First-principles data

Within GGA-PBE, Lu4MnGe8 (Pmm2) is found to have a volume of 20 Å³ per atom.

Within GGA-PBEsol, the lead zirconium niobium oxide Pb3ZrNb2O9 (P4mm, No. 99) (+0.8% axial strain in the [001] direction) is found to have a density of states within about 0.4 eV of the Fermi level of 0.290 states/eV per atom, an energy relative to the unstrained cell of 0.568 meV/atom and a uniaxial stress, positive in tension of 1.730 GPa.

Measurements on unstrained InSb (F-43m) find a volume of 34.12 Å³/atom (diffraction). β-tin-type InSb (I-4m2, No. 119) (+1.6% equibiaxial strain in (001)) was studied in r2SCAN meta-GGA, where its volume equals 28 Å³ per atom.

the Mn-Zn compound MnZn3 (P4/mmm, No. 123) was studied in DFT-LDA, where its theoretical band gap equals 0.0 eV.

Within Stillinger-Weber (force field), Cd2Hg2SeSTe2 (Pmm2, No. 25) (-0.5% equibiaxial strain in (001)) is found to have a volume of 30 Å³ per atom.

Within MACE-MPA-0 (machine-learned potential), an isolated sheet of GeSb2Se4 (remark: without LO-TO splitting) is found to have a highest zone-center phonon frequency of 215 cm⁻¹.

the tin zirconium titanium oxide Sn2ZrTiO6 (Pmm2, No. 25) ([001] axis strained by +3%, remaining dimensions unchanged) was studied in GGA-PBE, where its energy relative to the unstrained cell equals 1.712 meV/atom and its uniaxial stress, positive in tension equals 1.196 GPa.

Within r2SCAN meta-GGA, the cesium rubidium strontium chloride CsRbSr2Cl6 (Amm2, No. 38) (+1% (001) biaxial strain, out-of-plane dimension fixed) is found to have an energy relative to the unstrained cell of 0.678 meV/atom and a mean in-plane stress, positive in tension of 0.504 GPa.

the sodium tantalum niobium oxide Na2TaNbO6 (R3, No. 146) was studied in RPBE, where its mean electron effective mass equals 0.73 electron masses.

Within r2SCAN meta-GGA, Zr3Ge3N8 (R3, No. 146) (-2% equibiaxial strain in (0001)) is found to have a strain normal to the (0001) plane of 0.929 %.

Experiment gives unstrained Mg2GeO4 (olivine, Pnma) a density of 4.029 g/cm³ (single crystal, 298 K). Within GGA-PBE, Mg2GeO4 (P-3m1, No. 164) (+0.5% equibiaxial strain in (0001)) is found to have a lattice constant a of 6.096 Å, a lattice constant c of 4.984 Å, a density of 3.835 g/cm³, a mean distance to the nearest neighbour of 1.874 Å, a shortest distance from Mg to its first shell of neighbours of 2.050 Å and a longest distance from Mg to its first shell of neighbours of 2.244 Å.

the Co-Al compound CoAl2 (P-3m1, No. 164) (ferromagnetic (10-10) planes stacked antiferromagnetically) was studied in DFT-LDA, where its volume equals 13 Å³ per atom.